First-principles data

| compound | symmetry | case | observed | functional | remark | theoretical Eg [eV] |
|---|---|---|---|---|---|---|
| Pd₄AgO₈ | C2/m | (110) surface plane, 15.6 Å thick | - | HSE12s | - | 0.00 |
| Mo₂Se₃Te | Pm | ultrathin sheet, 1 ML | Mo2Se3Te (alloy, P63/mmc): optical gap = 1.42 eV (1 layer, photoluminescence peak) | rVV10 | doubtful: the gap is so narrow that the bands may be crossed or inverted | 0.03 |